Simulation summary

[LAK] C2HfTi [R-3m], -2.25% (0001) biaxial strain, out-of-plane dimension fixed: DOS near EF (about ±0.2 eV) = 0.115 states/eV per atom
[DFT (PBEsol)] Cl6PbZn, two-dimensional structure: conduction band minimum below the vacuum level = 6.15 eV
[RPBE] O3SnZn [R32], (0001)-plane biaxial strain: +2.4%: theoretical energy band gap = 0.92 eV; vs experiment: unstrained O3SnZn (R-3): optical gap = 3.7 eV (at an unstated temperature, by optical absorption)
[DFT (PBEsol)] Ge2Na [P-3m1]: bulk modulus B0 = 32 GPa
[DFT (PBE)] As2NaSn2 [R-3m], at a pressure of 2 GPa: volume per atom = 25.6 Å³ per atom; vs experiment: As2NaSn2 (R-3m) at ambient pressure: volume = 25.55 Å³/atom (diffraction)
[DFT (r2SCAN)] B1 INa: volume per atom = 33.5 Å³ per atom; vs experiment: volume = 33.90 Å³/atom (diffraction)
[DFT (PBEsol)] Cd5S4Se [Imm2]: mh* (harmonic average over directions) = 0.268 m0
[DFT (PBE)] GeO6Si2 [C2]: volume per atom = 13.6 Å³ per atom
[PBE+D3(BJ)] high-temperature clinoenstatite (MgO3Si), uniaxially strained by +2% along [001]: theoretical energy band gap = 4.41 eV; vs experiment: unstrained MgO3Si (enstatite, Pbca): band gap = 8.8 eV (300 K, normal-incidence specular reflectance)
[DFT (r2SCAN)] wurtzite CdTe [P63mc]: theoretical energy band gap = 1.19 eV; vs experiment: CdTe (P63mc): band gap = 1.47 eV (film, UV-Vis absorption)
[DFT (PBEsol)] WMoS2Se2 [P-3m1], -1% uniaxial strain along [1-100] (remark: doubtful): CBM effective mass = 0.65 m0
[DFT (PBEsol)] rhombohedral Sb [R-3m], uniaxially strained by +1% along [11-20]: cell parameter a = 4.310 angstrom, c-axis lattice parameter = 10.98 angstrom, ρ = 6.822 g/cm³, average nearest-neighbor distance = 2.914 angstrom, shortest Sb–X distance (X in the first shell) = 2.914 angstrom, longest center-to-vertex distance in the Sb coordination polyhedron = 3.292 angstrom; vs experiment: unstrained Sb (R-3m): a = 4.308, c = 11.274 Å; unstrained Sb (hexagonal, R-3m): density = 6.69 g/cm³ (293 K)
[DFT (PBEsol)] spinel Ga2MgO4 [Fd-3m], at a pressure of 10 GPa: volume per atom = 9.9 Å³ per atom
[optB88-vdW] MoN2Ti [P-6m2], -3% (10-10) biaxial strain, out-of-plane dimension fixed: DOS near EF (about ±0.2 eV) = 0.370 states/eV per atom, Fermi-surface average of vF = 2.296 10⁵ m/s
[DFT (PBE)] MgSe2Zn [R-3m], at a pressure of 0.5 GPa: (V − V0)/V0 = -0.749 %
[PET-OMat-S (machine-learned potential)] I3PbRb [Pm-3m], at a pressure of 2 GPa (remark: without LO-TO splitting): top zone-centre optical mode = 106 1/cm